Simulation summary

Calculations on Zr3Hf2O10 [C2/m] with DFT (LDA) (remark: doubtful) yield a hole mass (harmonic mean over directions) of 0.711 m_e.
Calculations on GeO8Si2Zr [P3m1, trigonal] with DFT-PBEsol yield a volume of 20.8 Å³/atom.
With SevenNet-0 (machine-learned potential), we obtain for BaLaNi2O6 [P4/mmm, tetragonal] (remark: without LO-TO splitting) a top optical phonon of 418 cm-1.
Calculations on rokühnite (Cl2FeH4O2) (+1.5% isotropic strain within the (010) plane) with DFT-PBEsol yield a volume of 12.1 Å³/atom. In the lab, unstrained Cl2FeH4O2 (C2/m) shows a volume of 12.57 Å³/atom (diffraction).
With SevenNet-l3i5 (machine-learned potential), we obtain for YLuAl6O12 [P1] an energy of formation of -3.07 eV/atom.
With SCAN, we obtain for AgGa2LiSi2 [P-3m1, trigonal] (under 6 GPa pressure) a density of states within about 0.2 eV of the Fermi level of 0.187 states/eV per atom.
With DFT-PBE, we obtain for Co3NiSi8 [I4/mmm] (+2% biaxial strain in the (001) plane) a volume of 13.2 Å³/atom.
With DFT-PBE, we obtain for CuNi [R-3m, rhombohedral] a density of states within about 0.2 eV of the Fermi level of 1.110 states/eV per atom, a mean Fermi velocity of 2.728 10⁵ m/s, a spin polarisation near the Fermi level of -63.24 %, a largest spin moment on one atom of 0.475 μB, a Drude plasma energy (mean over directions) of 5.622 eV and a Drude plasma energy (in the basal plane) of 5.879 eV.